DFT results

At the PET-OMat-S (machine-learned potential) level, Ge3Si3N8 (space group R3, #146) (ε_biax = +2.25% in the (0001) plane) shows a volume of 11.1 Å³/atom.
According to WC, HfSi5N8 (space group F-43m) has a volume of 9.2 Å³/atom.
According to PW91, Al3P2As (space group P3m1, #156) (ε_biax = -1.6% in the (0001) plane) has a volume of 21.2 Å³/atom.
According to PET-OMat-S (machine-learned potential), body-centered cubic nickel has a volume of 10.8 Å³/atom. In the lab, Ni (Fm-3m) shows a volume of 10.94 Å³/atom (diffraction).
At the DFT (PBEsol) level, SrTiO3 (space group P63/mmc) (+2.4% biaxial strain in the (0001) plane) shows a volume of 12.6 Å³/atom. As measured, unstrained SrTiO3 (Pm-3m) has a volume of 11.85 Å³/atom (diffraction).
According to DFT (PBE), rocksalt titanium nitride (space group Fm-3m, #225) (ε_biax = +1% in the (110) plane) has a volume of 9.7 Å³/atom. In experiments on unstrained TiN (Fm-3m), the volume is 9.51 Å³/atom (diffraction).
According to PET-OMAD-S+D3(BJ) (machine-learned potential), trigonal Se (space group P3221) (+1.2% biaxial strain in the (11-20) plane) has a volume of 22.7 Å³/atom. Experiment gives unstrained Se (P3121) a volume of 26.10 Å³/atom (diffraction).
According to DFT (PBE), cubic perovskite SrNbO3 (space group Pm-3m) (-0.75% biaxial strain in the (110) plane) has a volume of 13.3 Å³/atom. As measured, unstrained SrNbO3 (Pnma) has a volume of 13.07 Å³/atom (diffraction).
According to PET-MAD-S 1.6 (machine-learned potential), the platinum silicide Pt6Si5 (space group P2_1/m, #11) (ε_[010] = -2%, uniaxial) has a volume of 15.3 Å³/atom.
According to DFT (PBEsol), sodium bismuthate (NaBiO3) (space group R3c, #161) (initialized in the R3c phase) has a volume of 13.3 Å³/atom. Experimentally, NaBiO3 (R-3) has a volume of 14.31 Å³/atom (diffraction).
At the DFT (PBE) level, the dysprosium cobalt aluminum sulfide Dy3CoAlS7 (space group P6_3, #173) shows a volume of 20.1 Å³/atom.
According to rev-vdW-DF2, the tantalum titanium molybdenum sulfide Ta2TiMoS8 (space group Pmm2, #25) (ε_biax = +0.5% in the (010) plane) has a volume of 19.1 Å³/atom.
According to DFT-LDA, In3GaNAs3 (space group Pm, #6) has a volume of 22.7 Å³/atom.
According to PBE+D3(BJ), SnVS2Te2 (space group P-6m2) has a volume of 22.5 Å³/atom.
At the PET-MAD-S 1.6 (machine-learned potential) level, Cs2FCl (space group R-3m) shows a volume of 33.9 Å³/atom.
At the rev-vdW-DF2 level, the mercury zinc selenide HgZnSe2 (space group R3m, #160) shows a volume of 26.4 Å³/atom.
At the PET-OMAD-S (machine-learned potential) level, gamma-germanium nitride (ε_[001] = +3%, uniaxial) shows a volume of 10.1 Å³/atom.
At the GFN1-xTB (tight binding) level, the zirconium titanium nitride ZrTi4N5 (space group I4/m, #87) shows a volume of 9.3 Å³/atom.
At the DFT-LDA level, zinc sulfide (ZnS) (space group P6_3/mmc, #194) (initialized in the P63/mmc phase) shows a volume of 20.7 Å³/atom. Experiment gives ZnS (8-layer polytype, P63mc) a volume of 19.71 Å³/atom (diffraction).
According to PET-MAD-S 1.6+D3(BJ) (machine-learned potential), BiSbSe3 (space group R3m, #160) has a volume of 27.9 Å³/atom.
According to SevenNet-l3i5 (machine-learned potential), intermetallic Ru5Cu3 (space group Im-3m, #229) has a volume of 13.3 Å³/atom.
At the revPBE level, intermetallic IrPt (space group R-3m, #166) shows a volume of 15.2 Å³/atom.
At the AM05 level, TaNbRu2 (space group P4/mmm) (-3.6% biaxial strain in the (001) plane) shows a volume of 15.0 Å³/atom.
At the EAM (force field) level, intermetallic Co3Al (space group Pm-3m, #221) shows a volume of 12.4 Å³/atom.